First-principles data

DFT-r2SCAN gives a neutral Ti monovacancy (next to 1 C and 3 N) in monoclinic C2N3Ti8 (C2/m) (26-atom cell) a N(E) within ~0.4 eV of E_F of 0.462 states/eV per atom.

DFT-HSE06 predicts that tetragonal tantalum ruthenium silicide (TaRu5Si4) (P4/mmm) (remark: doubtful: it includes the strain energy of another functional's geometry) has a formation energy per atom of -0.78 eV/atom.

DFT-PBEsol predicts that the (11-20) surface of AcTlSe2 (R-3m) (9.0 Å film) has a surface formation energy of 0.57 J m⁻².

LAK gives monoclinic C3GeSi4Sn2 (Cm) (remark: doubtful: it includes the strain energy of another functional's geometry) a formation energy per atom of 0.43 eV/atom.

mBEEF predicts that triclinic lutetium scandium iridium oxide (LuSc5IrO12) (P1) has a total magnetic moment per atom of 0.16 μB/atom.

DFT-r2SCAN predicts that a neutral Mo monovacancy (site 2 of 3) in tetragonal ordered W0.5Mo1.5N (P-4m2) (24-atom cell) has an average outward displacement of the defect's nearest neighbors of -0.020 angstrom and a maximum displacement of a host atom from its unrelaxed position of 0.166 angstrom.

r²SCAN+SOC gives a tetragonal Ta-Rh compound Ta4Rh5(100) slab (I4/mmm) (12.6 Å film) a N(E) within ~0.2 eV of E_F of 0.759 states/eV per atom.

DFT (LDA) gives BaSrCa2Sb2O (I4mm) a directional harmonic mean hole mass ⟨1/m_h*⟩⁻¹ of 0.196 m_0.

DFT-r2SCAN predicts that monoclinic Sc-Co-Cu-Au compound Sc2Co3CuAu3 (Cm) has a total magnetic moment per atom of 0.41 μB/atom.

LAK gives tetragonal niobium molybdenum silicide (Nb2MoSi2) (P4/mbm) (remark: doubtful: it includes the strain energy of another functional's geometry) a formation energy per atom of -0.56 eV/atom.

DFT-PBEsol predicts that Sb-site Bi in tetragonal yttrium zirconium antimonide (YZrSb) (I4/mmm) (1 in 10) has a N(E) within ~0.4 eV of E_F of 0.901 states/eV per atom.

DFT-HSE06 gives Heusler Fe2SiTi a computed E_gap of 1.96 eV. As measured, Fe2SiTi (full Heusler L2_1, Fm-3m) has a band gap of 0.4 eV (film, 300 K, optical absorption).

r²SCAN+rVV10 gives trigonal Ti-Ta-Nb-Mo compound TiTaNbMo6 (P312) (remark: doubtful: it includes the strain energy of another functional's geometry) a formation energy per atom of -0.10 eV/atom.

SevenNet-l3i5 (machine-learned potential) gives rhombohedral CSV2 (R-3m) an elastic tensor component C44 of 100.9 GPa, a Hill-averaged Poisson ratio of 0.337, a polycrystalline longitudinal sound velocity of 7.564 km s⁻¹, an aggregate shear-wave velocity V_S of 3.755 km s⁻¹ and an elastic Debye temperature θ_D of 560.0 K.

DFT-PBEsol gives a neutral Rb-on-Cs antisite in cubic cesium rubidium mercury telluride (CsRbHgTe) (F-43m) (32-atom cell, from the pure elements) a formation energy of 0.05 eV.

DFT-r2SCAN predicts that a neutral Ni interstitial in Ti6NiBi2 (P31m) (27-atom cell, from the pure elements) has a formation energy of 0.26 eV.